| crystal | symmetry | case | functional | volume [Å3/atom] | experimental value |
|---|---|---|---|---|---|
| antiperovskite Ca3SnO | Pm-3m | +0.75% biaxial strain in the (111) plane | CHGNet 0.3.0 (machine-learned potential) | 23.1 | unstrained Ca3SnO (Pm-3m): volume 22.59 Å³/atom (diffraction) |
| ordered Na₂Se₀.₂₅S₀.₇₅ | Pm3̄m | - | TPSS | 24.5 | - |